Simulation summary

ScPd5In2 (I4/mmm), neutral Sc vacancy, 32-atom cell, from the pure elements | DFT-HSE06 (remark: doubtful: it includes the strain energy of another functional's geometry) | formation energy E_f 4.98 eV
Zr2BN (Cmcm) | vdW-DF | density of electronic states g(E) within roughly 0.2 eV on either side of the Fermi level 0.300 states/eV per atom
Ta16Cu2Au2AlGa3 (I422) | DFT-r2SCAN | E_form -0.12 eV/atom
AgCu₂ (Cm), neutral V_Ag center (site 1 of 3), supercell of 36 atoms | DFT-r2SCAN | density of electronic states g(E) within roughly 0.4 eV on either side of the Fermi level 0.287 states/eV per atom
Ir2Si (Pnma), Ni substituting for Si, 1 in 8 | DFT-PBEsol | substitution energy E_sub 2.12 eV
La₂Ir₄CuP₃ (P4̄m2), Ca_La center, 1 out of 6 | r2SCAN+D3(BJ)-ATM | density of electronic states g(E) within roughly 0.4 eV on either side of the Fermi level 0.332 states/eV per atom
ZnGa₂Se₄ (Fd3̄m) | GAM | bulk modulus B 48 GPa [experimental value: ZnGa2Se4 (defect stannite, I-42m): bulk modulus = 47 GPa (powder, 300 K, high-pressure X-ray diffraction)]
Mg₃Zr₄ (I4/mmm) | DFT-PBEsol | V/N 22.3 Å³ per atom
Ti4AgIn3 (I4/mmm), neutral In vacancy (next to 4 In and 8 Ti), 32-atom cell | DFT-r2SCAN | density of electronic states g(E) within roughly 0.4 eV on either side of the Fermi level 1.048 states/eV per atom
CdO (I4/m), neutral V_Cd center, supercell of 24 atoms | MGGAC | total magnetic moment per cell 0.001 μB | maximum site-projected spin moment 0.690 μB
Sc₃AgIn₂ (P3̄m1), Au_Ag center, 1 out of 6 | DFT-r2SCAN | unit-cell edge length a 4.960 Å | c lattice constant 12.17 Å | mean dopant–neighbour distance over the 14 closest atoms 3.233 Å | volume change per atom -0.177 %
Nb₄InC₂P (P6̄m2), (112̄0) surface, 4.8 Å thick film | DFT-HSE06 (remark: doubtful: it includes the strain energy of another functional's geometry) | surface energy σ 2.42 J m⁻²
Ba2CuZn (P63/mmc), Fe substituting for Cu, 1 in 8 | DFT-PBEsol (remark: doubtful) | near-EF spin polarization -7.71 % | total magnetic moment per cell 2.212 μB
chalcopyrite CdGeAs₂, Be_Cd center, 1 out of 8 | DFT-r2SCAN | unit-cell edge length a 5.909 Å | c lattice constant 11.29 Å | mean dopant–neighbour distance over the 4 closest atoms 2.381 Å | volume change per atom -2.644 %
LaCoAs2 (I4/mmm) | DFT-r2SCAN | unit-cell edge length a 4.053 Å | c lattice constant 19.84 Å
HfTi₄NbN₆ (Pm) | DFT-HSE06 | density of electronic states g(E) within roughly 0.4 eV on either side of the Fermi level 0.303 states/eV per atom